Computed values

Ga (Cmcm, No. 63), 3 GPa by LDA+SOC => calculated energy band gap 0.00 eV; vs observed: Ga (Cmce) at ambient pressure: band gap = 0 eV (a metal, no gap)
Sc2CuIn (P4/mmm, No. 123), 1 GPa by HSE03 => calculated energy band gap 0.00 eV
Ir4PdAuZn6 (I4/mmm, No. 139), +2% strain applied along the [001] axis by hybrid DFT (HSE06) => calculated energy band gap 0.00 eV
AgAu5In2 (I4/mmm) by HISS (remark: doubtful: it relaxed to a cell whose proportions differ from the given one's by over 8%) => calculated energy band gap 0.00 eV
CaLa2SiO6 (R-3, No. 148) by SCAN0 => calculated energy band gap 7.17 eV
Al2SnI6 (R3, No. 146) by HSE06+D3 => calculated energy band gap 2.79 eV
Ba2CdC3N6 (C2/m, No. 12) by evGW@r²SCAN => calculated energy band gap 4.71 eV
GaAl4BN6 (Cm, No. 8) by LC-ωPBE => calculated energy band gap 10.56 eV